Q: What does r²SCAN give for Co3Pt in I4/mmm?
A: The D(E) averaged from about 0.2 eV below to about 0.2 eV above E$_F$ is 0.888 states/eV per atom, the spin polarization P close to the Fermi level is -69.60 % and the maximum local spin moment is 2.005 μB.

Task: estimate the r²SCAN result for Ag3BiO4 in I-42m.
Answer: theoretical density 7.177 g/cc, mean NN distance 2.143 Å, length of lattice vector a 5.147 Å, length of lattice vector c 10.42 Å and mean bond length between the Bi site and its 4 nearest neighbours 2.043 Å

Q: What does MACE-MPA-0 (machine-learned potential) give for monoclinic Sn$_2$CoAu$_4$S$_7$ in C2, monoclinic (remark: not the ground state)?
A: The lowest zone-center optical phonon frequency (negative if imaginary) is 32.43 cm^-1.

Q: What does HSE06 give for Cu2Bi2TiO4SeS in Cmcm?
A: The calculated E$_g$^dir is 1.122 eV.

Task: estimate the TPSS result for cubic CoFeVTi in F-43m, cubic (under biaxial strain of +1.6% in the (001) plane).
Answer: calculated bandgap 0.00 eV

Q: What does r²SCAN give for L12 FePd3 in Pm-3m (-2.4% uniaxial strain along [110])?
A: The magnetic moment is 1.10 μ_B/atom.
Experiment gives unstrained FePd3 (Pm-3m) a saturation moment per atom of 1.09 μB (experimental moment per formula unit).

Q: What does r²SCAN give for monoclinic RbSeO$_2$F in P2$_1$/m, monoclinic (under biaxial strain of +1.6% in the (001) plane) (remark: doubtful)?
A: The hole effective mass (harmonic mean over directions) is 4.136 m_e.

Task: estimate the BLYP result for trigonal CuAu$_2$Sc$_3$ in P-3m1, trigonal.
Answer: D(E) averaged from about 0.4 eV below to about 0.4 eV above E$_F$ 0.892 states/eV per atom

Q: What does r2SCAN+D3(BJ) give for trigonal ordered MoSSe$_{0.5}$Te$_{0.5}$ in P3m1, trigonal (under biaxial strain of -2% in the (0001) plane)?
A: The effective mass of electrons is 0.53 m_e.

Q: What does r²SCAN give for HfMnAu6 in C2/m (+3.6% uniaxial strain along [010])?
A: The volume is 17.6 Å³/atom.

Q: What does v2-sregTM give for hexagonal Sn$_2$CoLa$_6$ in P-62m, hexagonal (under biaxial strain of -0.75% in the (0001) plane)?
A: The D(E) averaged from about 0.2 eV below to about 0.2 eV above E$_F$ is 1.369 states/eV per atom.

Task: estimate the r²SCAN result for trigonal ordered Sn$_{0.4375}$Ge$_{0.4375}$Si$_{0.125}$ in P3m1, trigonal (under biaxial strain of -2% in the (10-10) plane).
Answer: E$_{strain}$ 9.544 meV atom⁻¹ and avg. in-plane stress (+ = tension) -2.766 GPa

Q: What does LDA give for monoclinic Al$_5$GaP$_4$As$_2$ in Cm, monoclinic (under biaxial strain of -1% in the (001) plane)?
A: The hole effective mass (harmonic mean over directions) is 0.347 m_e, the E$_{strain}$ is 1.986 meV atom⁻¹ and the avg. in-plane stress (+ = tension) is -1.558 GPa.

Task: estimate the GGA-PBEsol result for orthorhombic ordered Sn$_{0.4}$Ge$_{0.6}$Se$_{0.4}$Te$_{0.6}$ in Imm2, orthorhombic ([001] axis strained uniaxially by -1.5%).
Answer: calculated bandgap 0.00 eV

Task: estimate the WC result for tetragonal Co$_3$Sr$_2$Sb$_4$ in P-4m2, tetragonal.
Answer: D(E) averaged from about 0.2 eV below to about 0.2 eV above E$_F$ 0.748 states/eV per atom, spin polarization P close to the Fermi level -10.90 % and maximum local spin moment 0.856 μB

Q: What does MGGAC give for monoclinic Na$_2$CN$_2$ in C2/m, monoclinic?
A: The effective mass of electrons is 0.66 m_e.

Task: estimate the SCAN+rVV10 result for tetragonal AuCoTaMg in P4mm, tetragonal.
Answer: ΔH$_f$ -0.22 eV per atom

Task: estimate the HSE06 result for monoclinic Sn$_3$Pd$_8$ in C2/m, monoclinic ([100] axis strained uniaxially by +1.5%).
Answer: volume 16.2 Å³/atom

Task: estimate the M06-SX result for orthorhombic CrAsSe in Pca2$_1$, orthorhombic (ferromagnetic alignment).
Answer: calculated bandgap 1.70 eV

Q: What does GFN1-xTB (tight binding) give for hexagonal WSSe in P-6m2, hexagonal (under biaxial strain of +1% in the (0001) plane) (remark: doubtful: it relaxed to a cell whose proportions differ from the given one's by over 8%)?
A: The calculated E$_g$^dir is 1.114 eV.
Experiment gives WSSe (alloy, P63/mmc) an optical gap of 1.77 eV (1 layer, micro-photoluminescence peak).

Task: estimate the r2SCAN+D3(BJ) result for triclinic C$_5$H$_4$N$_2$O$_3$S$_2$ in P-1, triclinic (under biaxial strain of -3.6% in the (001) plane) (remark: doubtful).
Answer: hole effective mass (harmonic mean over directions) 1.740 m_e

Task: estimate the PET-OMAD-S (machine-learned potential) result for La3AuN3 in P4/mmm (+2.25% uniaxial strain along [100]).
Answer: volume 18.5 Å³/atom

Task: estimate the r²SCAN result for monoclinic ordered Rb$_{1.5}$K$_{0.5}$CuAs in Pm, monoclinic.
Answer: volume 30.3 Å³/atom

Task: estimate the r²SCAN result for monoclinic Sc$_2$YLa$_3$O$_6$ in C2/m, monoclinic (+1% [001] uniaxial strain, lateral dimensions fixed).
Answer: D(E) averaged from about 0.4 eV below to about 0.4 eV above E$_F$ 0.334 states/eV per atom, E$_{strain}$ 1.150 meV atom⁻¹ and uniaxial stress (+ tensile, − compressive) 2.046 GPa